Stillinger-Weber (force field) gives ordered Cd₀.₇₅Zn₀.₂₅Te (Pm) an atomic volume of 32.5 Å^3/atom.
TASK predicts that Al1 Cd1 Cu1 Se3 (Cm) has an average electron effective mass of 0.17 m0.
r2SCAN gives Cr1 Mo1 Ru1 Zr1 (P4mm) a DOS near EF (about ±0.2 eV) of 0.456 states/eV per atom and an average vF of 3.511 10⁵ m/s.
HSE06+BSE gives yavapaiite-type SrGeP₂O₈ (C2/m) a binding energy E_bind of the lowest momentum-direct exciton of 1.266 eV and a refractive index at 589 nm including excitonic effects of 1.741.
vdW-DF2 gives Ag1 Ga3 Pd2 Sr3 Zn3 (Cm) a ΔEf of -0.49 eV/atom.
HSE06 gives Sr2 Zn3 (Immm) a DOS near EF (about ±0.2 eV) of 0.463 states/eV per atom.
PBEsol gives Li2 Pb1 S3 (Imm2) a minimum optical phonon frequency ω_min at the Γ point (imaginary modes negative) of 71.45 1/cm.
r2SCAN predicts that Co4 Mn3 Pb1 (I4/mmm) has an atomic volume of 12.7 Å^3/atom.
CAM-B3LYP predicts that Al1 Bi1 O3 (P4mm) has an atomic volume of 11.9 Å^3/atom.
HSE06 gives Cu3YAl2O6 (C2/m) a computed bandgap energy of 3.42 eV.
revPBE0 gives F8 Mg1 Y2 (C2/m) ([010] axis strained uniaxially by +1.5%) a computed minimum direct energy gap of 10.48 eV.
r2SCAN predicts that Ag1 Mo6 Pt1 (Pm3̄) has a ΔEf of 0.16 eV/atom.
PBEsol gives Cr4 Pd1 (Fmmm) (using the V₄Pd cell parameters) (remark: without LO-TO splitting) an ω_max(Γ) of 255 1/cm.
SOGGA11-X predicts that Al1 Ga1 In3 P5 (R3m) (using the In₃GaAlAs₅ cell parameters) has a computed minimum direct energy gap of 2.715 eV.
PET-MAD-S 1.6 (machine-learned potential) predicts that Al2 As1 O8 P1 (Cmmm) (+2.4% [001]/[100] shear strain) has an E_strain of 3.712 meV per atom and a shear stress σs of 5.885 GPa.
DD-RSH-CAM gives 3R-MoSe₂ (R3m) (under biaxial strain of +2.4% in the (0001) plane, other dimensions fixed) a computed bandgap energy of 1.05 eV. Experiment gives MoSe2 (3-layer polytype, R3m) an optical gap of 1.51 eV (nanostructure, 2 layers, photoluminescence).
HSE06 predicts that Al2 Ca1 Zn2 (I4/mmm) has a DOS near EF (about ±0.2 eV) of 0.294 states/eV per atom.
PBEsol gives Ni1 Sc2 Tl1 (P4/mmm) a computed bandgap energy of 0.00 eV.
SCAN+rVV10 predicts that Ti2Co (I4/mcm) (on the lattice of Zr2Co) has a DOS near EF (about ±0.2 eV) of 1.281 states/eV per atom.
PET-OMAD-S (machine-learned potential) predicts that Ga1 Mo1 Rh6 (P4/mmm) has a ΔEf of -0.34 eV/atom.
PET-OMat-S (machine-learned potential) gives Bi1 C2 Lu4 Sn1 (P6̄m2) a minimum optical phonon frequency ω_min at the Γ point (imaginary modes negative) of 35.36 1/cm.
PET-MAD-S 1.6+D3(BJ) (machine-learned potential) gives Ag1 Cd1 K1 Se2 (P2/c) a ΔEf of -0.78 eV/atom.
evGW@r²SCAN gives AgHgBiF6 (P3) a computed bandgap energy of 5.39 eV.
LDA gives As4 Br4 S3 Se1 (Cm) an atomic volume of 23.8 Å^3/atom.
PBEsol gives Ag2Ni3In (R-3m) a minimum optical phonon frequency ω_min at the Γ point (imaginary modes negative) of 49.19 1/cm, a ρph(300 K) along c of 22.28 μΩ-cm, a λ of 0.283 and an average distance an electron travels between collisions at 300 K of 5.688 nm.
PBEsol gives W3In (Pm-3n) a minimum optical phonon frequency ω_min at the Γ point (imaginary modes negative) of 77.99 1/cm, a λ of 0.500 and an average distance an electron travels between collisions at 300 K of 4.672 nm.
PET-OMat-S (machine-learned potential) gives BaSr2ZrAl2O9 (P-3m1) (-0.5% biaxial strain in the (0001) plane) an atomic volume of 12.6 Å^3/atom.
PET-MAD-S 1.6 (machine-learned potential) predicts that In4PAs2Sb (Pmm2) has a minimum optical phonon frequency ω_min at the Γ point (imaginary modes negative) of 45.43 1/cm, a κl,avg (300 K) of 12.43 W m⁻¹ K⁻¹ and a directionally averaged lattice thermal conductivity at 300 K without isotope scattering of 12.46 W m⁻¹ K⁻¹.
HSE06 predicts that Cu2 Ni1 Sc3 (Cmmm) (under 8 GPa pressure) has a DOS near EF (about ±0.2 eV) of 0.467 states/eV per atom.
LDA predicts that Mo3 Ta2 Ti1 (P4/mmm) (remark: doubtful: it includes the strain energy of another functional's geometry) has a ΔEf of -0.12 eV/atom.
PBEsol predicts that Hf1 Mo1 Rh1 Ta1 (P4mm) (using the TaNbMoRh cell parameters) (remark: doubtful) has an average vF of 3.199 10⁵ m/s.
PBEsol gives Ag2 Te4 Zn1 Zr1 (I4̄) a hole conductivity effective mass (directional harmonic mean) of 0.453 m0, a VRH shear modulus G of 8.55 GPa, an aggregate Young's modulus Y (VRH) of 24.21 GPa, a C11 of 55.63 GPa and a C12 of 43.63 GPa.